DFT results

- cubic HgF2: LDA bulk modulus K 119 GPa [experimental value: bulk modulus 94.4 GPa (powder, high-pressure X-ray diffraction)]
- MgZn3S4 (space group P3m1): SevenNet-0 (machine-learned potential) atomic volume 20.9 Å³ per atom
- Al3GaO6 (space group R-3, no. 148), -1% biaxial strain in the (0001) plane: GGA-PBEsol hole eff. mass (directional harmonic avg.) 1.753 m0, strain energy 3.233 meV per atom, mean in-plane stress σ∥ (positive = tensile) -5.543 GPa
- hcp Sc (space group P63/mmc): LDA DOS near EF (about ±0.2 eV) 1.872 states/eV per atom
- Cu2CdWO4 (space group I4mm, no. 107): BLYP atomic volume 17.4 Å³ per atom
- HfSiN2O (space group Cc): GGA-PBEsol atomic volume 15.1 Å³ per atom
- ZrBeSi (space group P63/mmc), +1.5% biaxial strain in the (10-10) plane: CHGNet 0.3.0 (machine-learned potential) lowest optical-branch frequency at the BZ center (negative for an imaginary mode) 74.59 cm⁻¹
- HfIr3Rh3As4 (space group Amm2, no. 38): GGA-PBEsol (remark: doubtful: it includes the strain energy of another functional's geometry) E_f -0.38 eV per atom
- MgNb2O6 (space group Pbcn, no. 60), +0.75% shear strain between [100] and [010]: SevenNet-0 (machine-learned potential) strain energy 0.104 meV per atom, shear stress τ 0.373 GPa
- LiLaZn4Ge4 (space group P4mm, no. 99): PET-OMAD-S (machine-learned potential) atomic volume 18.7 Å³ per atom
- HfN (space group P6_3/mmc, no. 194): vdW-DF-cx atomic volume 11.4 Å³ per atom [experimental value: HfN (Fm-3m): volume 11.53 Å³/atom (diffraction)]
- Hg5S2Se2Te (space group I-4m2, no. 119): PBE+D3(BJ) atomic volume 29.4 Å³ per atom
- FeCo7 (space group Pmm2, no. 25): MACE-MPA-0 (machine-learned potential) bulk modulus K 179 GPa
- SnGe3O8 (space group Immm, no. 71), -1.2% uniaxial strain along [010]: PBE+D3 hole eff. mass (directional harmonic avg.) 1.331 m0
- CdZn3S3Te (space group P3m1, no. 156): GW (G₀W₀@PBEsol) theoretical band gap 0.87 eV
- Mg2Cd3O5 (space group Imm2): GGA-PBEsol E_f -1.68 eV per atom
- YZr3 (space group Pm-3m): MACE-MPA-0 (machine-learned potential) atomic volume 25.1 Å³ per atom
- MoRe (space group P3m1, no. 156): GGA-PBE atomic volume 15.5 Å³ per atom
- CdZn3Te4 (space group P3m1, no. 156): GGA-PBE ρ 5.446 g/cm3, average nearest-neighbor distance ⟨dNN⟩ 2.701 Å, unit cell dimension a 4.435 Å, lattice parameter c 14.66 Å, ⟨d⟩ from the Te site to its 4 NNs 2.729 Å
- In3GaN2As2 (space group P-4m2): MACE-MPA-0 (machine-learned potential) atomic volume 20.5 Å³ per atom
- HfVAlC (space group P-3m1, no. 164), P-3m1 order with 0% unlike pairs: r²SCAN DOS near EF (about ±0.4 eV) 0.467 states/eV per atom
- Na5InGe2 (space group P21/m), -0.8% uniaxial strain along [100]: GGA-PBEsol maximum first-shell bond length around indium 2.541 Å, mean strain normal to the load axis 0.185 %
- Fe6PtNi (space group P4/mmm, no. 123), -1% biaxial strain in the (001) plane: PET-OMat-S (machine-learned potential) (remark: doubtful: it relaxed to a cell whose proportions differ from the given one's by over 8%) atomic volume 12.2 Å³ per atom
- w-BN (space group P6_3mc, no. 186), +3% uniaxial strain along [0001], other dimensions held: non-SCC DFTB (tight binding) average electron effective mass 0.55 m0